At the r2SCAN level, tetragonal Sr₂Ni₃P₄ (P-4m2) (at the lattice parameters of Ca₂Ni₃P₄) shows a density of electronic states g(E) within roughly 0.2 eV on either side of the Fermi level of 0.446 states/eV per atom. According to PBEsol, orthorhombic Hg₃Ag (Cmmm) has a density of electronic states g(E) within roughly 0.2 eV on either side of the Fermi level of 0.276 states/eV per atom, a ⟨vF⟩ of 11.14 10⁵ m/s, a GH of 8.42 GPa, an E_Hill of 24.20 GPa, an isotropic Poisson ratio (VRH) of 0.437 and a polycrystalline longitudinal sound velocity of 2.316 km s⁻¹. According to PBEsol, monoclinic MgV₂O₆ (magnesium metavanadate) (C2/m) (-0.8% isotropic strain within the (010) plane) has an E(ε) − E(0) of 0.550 meV atom⁻¹ and a mean in-plane stress σ∥ (positive = tensile) of -0.804 GPa. According to r2SCAN, tetragonal Ta₂VRh (P4/mmm) (remark: without LO-TO splitting) has a maximum zone-center phonon frequency (no LO-TO splitting) of 286 cm⁻¹. According to PBEsol, trigonal CaAl₂SiSn (P3m1) has a ρ(300 K) of 49 μΩ-cm. According to PBEsol, rhombohedral Sr₄Te₃ (R-3m) (+2% uniaxial strain parallel to [11-20]) has an E(ε) − E(0) of 1.707 meV atom⁻¹ and a uniaxial stress (tension positive) of 0.689 GPa. According to HSE06, orthorhombic LaYCo₂Ge₂Si₄ (Amm2) has a density of electronic states g(E) within roughly 0.2 eV on either side of the Fermi level of 0.246 states/eV per atom. According to LAK, orthorhombic PbSi₄C₂Ge₃ (Imm2) (remark: doubtful: it includes the strain energy of another functional's geometry) has an E_form of 0.4 eV per atom. At the r2SCAN level, triclinic Cu₂GaAlOSe₃ (P1) shows a density of 5.321 g cm⁻³, an average nearest-neighbour interatomic distance of 2.127 Å, a lattice parameter a of 5.302 Å, a unit cell dimension b of 5.410 Å, a c-axis length of 6.380 Å and an average distance from the Ga site to its first coordination shell of 1.913 Å. At the HSE06 level, tetragonal BiOBr (P4/nmm) shows a calculated E_gap of 3.1 eV. Experiment gives it a band gap of 2.65 eV (powder, diffuse-reflectance absorption edge). According to r2SCAN, BeHg2Zn2Te5 (R3m) (remark: without LO-TO splitting) has a maximum zone-center phonon frequency (no LO-TO splitting) of 466 cm⁻¹. At the PET-OMat-S (machine-learned potential) level, tetragonal BaSrMg₂Ge₂ (P4mm) shows a maximum phonon frequency at Γ (simulation cell) of 255.8 cm⁻¹. At the revTPSS level, rhombohedral Rb₂YGaBr₆ (R-3) shows a calculated minimum vertical band gap of 3.368 eV. According to r2SCAN, SrMgZn2 (R-3m) (on the lattice of SrMgCu2) has an average nearest-neighbour interatomic distance of 2.757 Å and an avg. NN distance at the Zn site (7 neighbors) of 2.759 Å. At the HSE06 level, α-lead monoxide (+0.8% uniaxial strain parallel to [100]) shows a calculated E_gap of 1.9 eV. Experimentally, unstrained PbO (litharge (α, tetragonal), P4/nmm) has a band gap of 1.9 eV. According to mBEEF, cubic ordered W₀.₇₅Mo₀.₂₅ (Fm-3m) has an atomic volume of 15 Å³ per atom. At the r2SCAN level, D0c Pt₃Al shows a density of electronic states g(E) within roughly 0.4 eV on either side of the Fermi level of 0.479 states/eV per atom. According to PBEsol, monoclinic Y₂MoWO₈ (C2) has a density of electronic states g(E) within roughly 0.4 eV on either side of the Fermi level of 0.357 states/eV per atom and a maximum phonon frequency at Γ (simulation cell) of 795.5 cm⁻¹. According to r2SCAN+D4, rhombohedral ordered In₀.₂₅Ga₀.₇₅N (R3m) (under +2.25% shear between [1-100] and [11-20]) has an E(ε) − E(0) of 2.029 meV atom⁻¹ and a stress in shear of 2.356 GPa. According to PET-OMAD-S (machine-learned potential), CaPtP (P63/mmc) has an atomic volume of 20 Å³ per atom. According to PBEsol, tetragonal CaMgSF₂ (P4mm) has an E_form of -2.9 eV per atom. According to PBEsol, KTlGeCl5Br (Imm2) (remark: doubtful) has a hole conductivity effective mass (directional harmonic mean) of 1.133 mₑ. According to LDA, L12 Ni₃Sn (Pm-3m) has a density of electronic states g(E) within roughly 0.2 eV on either side of the Fermi level of 0.656 states/eV per atom and a ⟨vF⟩ of 1.573 10⁵ m/s. According to PBEsol, orthorhombic Cd₂Zn₂SeTe₃ (Pmm2) has an average electron effective mass of 0.07 mₑ.